Calculated properties

Formula; Symmetry; System; Theory; Remark; top zone-centre optical mode [1/cm]; lab value
Ba1 Ca1 Mn4 P4; Pm, #6; -; PET-OMat-S (machine-learned potential); without LO-TO splitting; 399; -
beta-GeS2; P2_1/c, #14; -; DFT (LDA); without LO-TO splitting; 451; -
As4 Hg1 Mg1 Sn2; I-4, #82; -; MACE-MPA-0 (machine-learned potential); without LO-TO splitting; 275; -
Hf1 Li1 Rh1 Sn1; F-43m, #216; -; DFT-HSE06; without LO-TO splitting; 400; -
Ba1 Se3 Ti1; P4mm, #99; -; MACE-MPA-0 (machine-learned potential); without LO-TO splitting; 283; -
BaPbZr2O6; Amm2; -; DFT-PBEsol; without LO-TO splitting; 765; -
La2 Ni2 O5; Pbam, #55; -; MACE-MPA-0 (machine-learned potential); without LO-TO splitting; 498; -
AlB2-type CrB2; P6/mmm, #191; under biaxial strain of +3% in the (0001) plane, other dimensions fixed; BEEF-vdW; "doubtful; without LO-TO splitting"; 809; -
Ta5Ir4Pd; P4/mmm; -; PET-MAD-S 1.6 (machine-learned potential); without LO-TO splitting; 180; -
B1 N2 Sc1; P3m1, #156; -; PET-OMat-S (machine-learned potential); without LO-TO splitting; 1066; -
zinc-blende AlAs; -; -1% equibiaxial strain in (001); DFT-PBEsol; without LO-TO splitting; 359; unstrained AlAs (zinc blende, F-43m): highest zone-centre phonon 363 cm⁻¹ (Raman)
Co1 Cu1; Pm-3m, #221; -; DFT-PBEsol; without LO-TO splitting; 283; -